Calculated properties

[GGA-PBE] rock-salt hafnium nitride: mean atomic volume = 11.5 Å³ per atom [experiment: volume = 11.53 Å³/atom (diffraction)]
[GGA-PBEsol] TiPd3Al2 [#164]: density = 8.024 g cm⁻³, nearest-neighbor distance averaged over all atoms = 2.648 Å, a-axis lattice constant = 4.349 Å, length of lattice vector c = 5.321 Å, average distance from the Pd site to its first coordination shell = 2.796 Å